{"compound": "Li2Mg2TlGaO6", "space_group": "C2", "system": "+1.5% (001) biaxial strain, out-of-plane dimension fixed", "method": "DD-r²SCANH", "calculated direct gap Eg,dir [eV]": 4.416}
{"compound": "Cd3Zn3S2Se4", "space_group": "P3m1", "system": "uniaxial strain ∥ [1-100]: +0.8%", "method": "hybrid DFT (HSE06)", "calculated direct gap Eg,dir [eV]": 1.766, "E_strain [meV atom⁻¹]": 0.291, "stress along the uniaxial loading direction (positive for tension) [GPa]": 0.468}
{"compound": "CsO4I", "space_group": "F-43m", "method": "PBEsol+D3(BJ)", "calculated direct gap Eg,dir [eV]": 2.211}
{"compound": "scheelite-type CaMoO4", "space_group": "I41/a", "system": "+2% uniaxial strain along [001]", "method": "DFT (LDA)", "calculated direct gap Eg,dir [eV]": 3.389, "expt.": "unstrained CaMoO4 (tetragonal scheelite, I41/a): band gap = 3.79 eV (powder, UV-vis diffuse reflectance)"}
{"compound": "CsRbLi2Zn2O4", "space_group": "C222", "system": "uniaxial strain ∥ [001]: -2%", "method": "optB88-vdW", "calculated direct gap Eg,dir [eV]": 2.564}
{"compound": "CaMg5As4", "space_group": "P-3m1", "system": "(10-10) biaxial strain, ε = -4.5%", "method": "r²SCAN+rVV10", "calculated direct gap Eg,dir [eV]": 1.817}
{"compound": "post-perovskite MgGeO3", "space_group": "Cmcm", "method": "DD-r²SCANH", "calculated direct gap Eg,dir [eV]": 6.302, "expt.": "MgGeO3 (Pbca): optical gap = 5.68 eV (polycrystal, 295 K, diffuse reflectance)"}
{"compound": "cubic perovskite LaAlO3", "method": "PBE0", "calculated direct gap Eg,dir [eV]": 5.763, "expt.": "LaAlO3 (perovskite, R-3c): band gap = 5.6 eV"}
{"compound": "GaSb", "system": "(001) biaxial strain, ε = -2%", "method": "r²SCAN+D4", "calculated direct gap Eg,dir [eV]": 0.569, "expt.": "unstrained GaSb (zincblende, F-43m): band gap = 0.73 eV (300 K)"}
{"compound": "SrLu2O4", "space_group": "Cmcm", "method": "HSEsol+SOC", "calculated direct gap Eg,dir [eV]": 4.685}
{"compound": "YCd2PO6", "space_group": "R-3", "method": "AM05", "calculated direct gap Eg,dir [eV]": 1.977}
{"compound": "K2PdS2", "space_group": "Immm", "method": "hybrid DFT (HSE06)", "calculated direct gap Eg,dir [eV]": 2.859}
{"compound": "La3TaO7", "space_group": "C222_1", "method": "hybrid DFT (HSE06)", "calculated direct gap Eg,dir [eV]": 5.355, "expt.": "La3TaO7 (orthorhombic weberite, Cmcm): band gap = 4.6 eV"}
{"compound": "Be2Zn3CdSe2Te4", "space_group": "C2", "system": "uniaxial strain ∥ [100]: -1%", "method": "hybrid DFT (HSE06)", "calculated direct gap Eg,dir [eV]": 2.139, "E_strain [meV atom⁻¹]": 0.405, "stress along the uniaxial loading direction (positive for tension) [GPa]": -0.501}
{"compound": "NaSr2TlCl6", "space_group": "R3", "method": "DD-r²SCANH", "calculated direct gap Eg,dir [eV]": 7.084}
{"compound": "ScIn2AlN4", "space_group": "Cmmm", "system": "uniaxially strained by -3% along [001], zero transverse strain", "method": "DD-RSH-CAM", "calculated direct gap Eg,dir [eV]": 2.431}
{"compound": "Ba2BiI", "space_group": "R-3m", "method": "hybrid DFT (HSE06)", "calculated direct gap Eg,dir [eV]": 1.572, "mh* (harmonic average over directions) [m0]": 0.556}
{"compound": "LaHgAsO", "space_group": "P4/nmm", "method": "SCAN+rVV10", "remark": "doubtful: the gap is so narrow that the bands may be crossed or inverted", "calculated direct gap Eg,dir [eV]": 0.034}
{"compound": "KBeAs", "space_group": "P-6m2", "system": "at the lattice parameters of KBeP", "method": "GW (G0W0@r²SCAN)", "calculated direct gap Eg,dir [eV]": 1.999}
{"compound": "AuGaSnS4", "space_group": "I-4", "method": "DFT-PBEsol", "calculated direct gap Eg,dir [eV]": 0.778}
{"compound": "gamma-InSe", "method": "GW (G0W0@PBEsol)", "calculated direct gap Eg,dir [eV]": 1.050, "expt.": "smallest direct gap = 1.35 eV (rhombohedral)"}
{"compound": "InGa3P3Sb", "space_group": "Pm", "system": "+2.25% shear deformation between [010] and [100]", "method": "hybrid DFT (HSE06)", "calculated direct gap Eg,dir [eV]": 0.540, "E_strain [meV atom⁻¹]": 1.620, "shear stress τ [GPa]": 0.971}
{"compound": "BaPbSO6", "space_group": "P312", "method": "hybrid DFT (HSE06)", "calculated direct gap Eg,dir [eV]": 3.198}
{"compound": "BaCaSe2", "space_group": "P6_3/mmc", "system": "at the lattice parameters of BaCaS2", "method": "DD-RSH-CAM", "calculated direct gap Eg,dir [eV]": 3.633}